Calculated properties

Calculations on orthorhombic RuPd4CoSi3 (space group Amm2) with r2SCAN (remark: without LO-TO splitting) yield a highest phonon wavenumber at q = 0 (without LO–TO splitting) of 406 cm⁻¹.
With SevenNet-l3i5 (machine-learned potential), we obtain for rhombohedral Pb3In4O9 (space group R32) (remark: without LO-TO splitting) a highest phonon wavenumber at q = 0 (without LO–TO splitting) of 614 cm⁻¹.
With PET-OMat-S (machine-learned potential), we obtain for monoclinic Hg4S3Te (space group Pm) (remark: without LO-TO splitting) a highest phonon wavenumber at q = 0 (without LO–TO splitting) of 250 cm⁻¹.
With PBEsol, we obtain for tetragonal HgSn4S2Te3 (space group I4/mmm) (remark: without LO-TO splitting) a highest phonon wavenumber at q = 0 (without LO–TO splitting) of 215 cm⁻¹.
With MACE-MPA-0 (machine-learned potential), we obtain for trigonal Ta3Ir3Cu4 (space group P3m1) (remark: without LO-TO splitting) a highest phonon wavenumber at q = 0 (without LO–TO splitting) of 180 cm⁻¹.
With GFN1-xTB (tight binding), we obtain for orthorhombic Ag9Cu (space group Pmmm) (remark: without LO-TO splitting) a highest phonon wavenumber at q = 0 (without LO–TO splitting) of 165 cm⁻¹.
In the lab, unstrained MgF2 (P42/mnm) shows a highest zone-centre phonon of 515 cm⁻¹ (polarized Raman scattering at room temperature). With CHGNet 0.3.0 (machine-learned potential), we obtain for rutile magnesium fluoride ((001) biaxial strain, ε∥ = -3%, ε⊥ = 0) (remark: without LO-TO splitting) a highest phonon wavenumber at q = 0 (without LO–TO splitting) of 532 cm⁻¹.
Calculations on half-Heusler TiCoAs with PET-OMat-S (machine-learned potential) (remark: without LO-TO splitting) yield a highest phonon wavenumber at q = 0 (without LO–TO splitting) of 274 cm⁻¹.
With HSE06, we obtain for trigonal Sr3Ta2TiO9 (space group P-3m1) (remark: without LO-TO splitting) a highest phonon wavenumber at q = 0 (without LO–TO splitting) of 763 cm⁻¹.
Calculations on tetragonal HfCrAl6 (space group P4/mmm) with PET-OMat-S (machine-learned potential) (remark: without LO-TO splitting) yield a highest phonon wavenumber at q = 0 (without LO–TO splitting) of 351 cm⁻¹.
Calculations on V2CS (space group P63/mmc) with PBEsol (remark: without LO-TO splitting) yield a highest phonon wavenumber at q = 0 (without LO–TO splitting) of 687 cm⁻¹.
With PET-MAD-S 1.6 (machine-learned potential), we obtain for orthorhombic LaIrAg (space group Imma) (remark: without LO-TO splitting) a highest phonon wavenumber at q = 0 (without LO–TO splitting) of 239 cm⁻¹.
With rVV10, we obtain for triclinic C12H16Cl4N2O6Pt (space group P-1) (remark: without LO-TO splitting) a highest phonon wavenumber at q = 0 (without LO–TO splitting) of 3500 cm⁻¹.
With HSE06, we obtain for tetragonal EuAuZn2Ge (space group I4mm) (remark: without LO-TO splitting) a highest phonon wavenumber at q = 0 (without LO–TO splitting) of 201 cm⁻¹.
With PET-OMAD-S (machine-learned potential), we obtain for ScHfIn4 (space group F-43m) (remark: without LO-TO splitting) a highest phonon wavenumber at q = 0 (without LO–TO splitting) of 266 cm⁻¹.
With PET-OMAD-S (machine-learned potential), we obtain for monoclinic NaLiLuSbS4 (space group P2/m) (remark: without LO-TO splitting) a highest phonon wavenumber at q = 0 (without LO–TO splitting) of 273 cm⁻¹.
With PET-OMat-S (machine-learned potential), we obtain for La4Au3Ga (space group Pmm2) (remark: without LO-TO splitting) a highest phonon wavenumber at q = 0 (without LO–TO splitting) of 137 cm⁻¹.
Calculations on cubic Ca6Tl2O (space group Fm-3m) with HSE06 (remark: without LO-TO splitting) yield a highest phonon wavenumber at q = 0 (without LO–TO splitting) of 284 cm⁻¹.
Calculations on monoclinic C5H6O2 (space group P21/c) (3 GPa) with HSE06+D3(BJ) (remark: without LO-TO splitting) yield a highest phonon wavenumber at q = 0 (without LO–TO splitting) of 3270 cm⁻¹.
With PBEsol, we obtain for orthorhombic Co5Si6 (space group Immm) (remark: without LO-TO splitting) a highest phonon wavenumber at q = 0 (without LO–TO splitting) of 417 cm⁻¹.
With PBEsol, we obtain for tetragonal LaPt5As (space group P4/mmm) (remark: without LO-TO splitting) a highest phonon wavenumber at q = 0 (without LO–TO splitting) of 229 cm⁻¹.
With PET-MAD-S 1.6 (machine-learned potential), we obtain for triclinic Ag4In4S6TeSe (space group P1) (remark: without LO-TO splitting) a highest phonon wavenumber at q = 0 (without LO–TO splitting) of 310 cm⁻¹.
Calculations on tetragonal Ti2Fe2RhPdAl2 (space group P-4m2) with PET-OMat-S (machine-learned potential) (remark: without LO-TO splitting) yield a highest phonon wavenumber at q = 0 (without LO–TO splitting) of 390 cm⁻¹.
With MACE-MPA-0 (machine-learned potential), we obtain for Na3ClI2 (space group Imm2) (remark: doubtful: it relaxed to a cell whose proportions differ from the given one's by over 8%; without LO-TO splitting) a highest phonon wavenumber at q = 0 (without LO–TO splitting) of 186 cm⁻¹.
With PET-OMAD-S (machine-learned potential), we obtain for orthorhombic SbAl7As8 (space group Pmm2) (remark: without LO-TO splitting) a highest phonon wavenumber at q = 0 (without LO–TO splitting) of 379 cm⁻¹.
With HSE06+D3, we obtain for monoclinic C8H4N2Se2 (space group P21/c) (1.5 GPa) (remark: without LO-TO splitting) a highest phonon wavenumber at q = 0 (without LO–TO splitting) of 3235 cm⁻¹.
With MACE-MPA-0 (machine-learned potential), we obtain for tetragonal Ba3HfGeO7 (space group I4mm) (remark: without LO-TO splitting) a highest phonon wavenumber at q = 0 (without LO–TO splitting) of 618 cm⁻¹.
Calculations on ScAuAg (space group I4mm) with HSE06 (remark: without LO-TO splitting) yield a highest phonon wavenumber at q = 0 (without LO–TO splitting) of 218 cm⁻¹.
With PET-OMat-S (machine-learned potential), we obtain for tetragonal U2Cu4Bi5 (space group I4/mmm) (remark: not the ground state; without LO-TO splitting) a highest phonon wavenumber at q = 0 (without LO–TO splitting) of 158 cm⁻¹.
Calculations on Mg2CdHgTe4 (space group I-4) with PBEsol (remark: without LO-TO splitting) yield a highest phonon wavenumber at q = 0 (without LO–TO splitting) of 255 cm⁻¹.
Calculations on monoclinic Pd4Cu5 (space group C2/m) with PET-MAD-S 1.6 (machine-learned potential) (remark: without LO-TO splitting) yield a highest phonon wavenumber at q = 0 (without LO–TO splitting) of 232 cm⁻¹.
Calculations on Li2TeI6 (space group R-3) with optB88-vdW (remark: without LO-TO splitting) yield a highest phonon wavenumber at q = 0 (without LO–TO splitting) of 233 cm⁻¹.